* BeZnSeTe (space group P3m1), -0.75% equibiaxial strain in (0001): PBE ε(0) 9.4
* Ba₂LaNbO₆ (space group C2/m): r2SCAN+rVV10 Debye characteristic temperature from elastic data 347.4 K
* Sn₂ZnF₆ (space group Immm): LDA V/N 13.8 Å3/atom
* BiTe (space group R-3m): PBE density of states within about 0.2 eV of the Fermi energy 0.635 states/eV per atom
* C (space group R-3m), -2% biaxial strain in the (0001) plane: LDA V/N 8.5 Å3/atom [experiment: unstrained C (Fd-3m): volume 5.67 Å³/atom (293 K, diffraction)]
* Mo₄SSe₃Te₄ (space group P3m1), +1.6% equibiaxial strain in (0001): PBE+D3(BJ) lattice parameter a 3.416 Å, unit-cell parameter c 26.07 Å, density 7.333 g/cm3, average distance from each atom to its closest neighbor 2.598 Å, shortest Se nearest-neighbour distance 2.547 Å, longest Se bond length in the first coordination shell 2.557 Å
* HfSiC₂ (space group P3m1): PBEsol hole effective mass mh* harmonically averaged over directions 0.931 m0
* TiPdGe (space group P4/nmm): rev-vdW-DF2 E_form -0.42 eV/atom
* Pt₃Pd₂Ni₂ (space group R3m): EAM (force field) bulk elastic modulus 211 GPa
* Co3Ag (space group Pmmm), +3% biaxial strain in the (001) plane: r2SCAN density of states within about 0.2 eV of the Fermi energy 0.826 states/eV per atom, mean carrier speed at the Fermi energy 3.694 10⁵ m/s, spin polarization near the Fermi level -67.37 %, largest single-site spin moment (m_max) 1.980 μ_B
* BaHF (space group F-43m): TPSS (remark: doubtful) CBM effective mass 1.55 m0
* RuAl₂ (space group Fddd): r2SCAN bulk elastic modulus 184 GPa
* VTe₂, freestanding sheet, at the lattice parameters of CrTe₂: LDA largest single-site spin moment (m_max) 0.425 μ_B
* YScBi₂O₆ (space group R3): MACE-MPA-0 (machine-learned potential) (remark: without LO-TO splitting) highest optical phonon frequency at Γ 546 cm-1
* Ba₂SnTiO₆ (space group Amm2): PBE0 theoretical E_gap 4.52 eV
* Pd₂InSb (space group Pmn2₁): LDA density of states within about 0.2 eV of the Fermi energy 0.291 states/eV per atom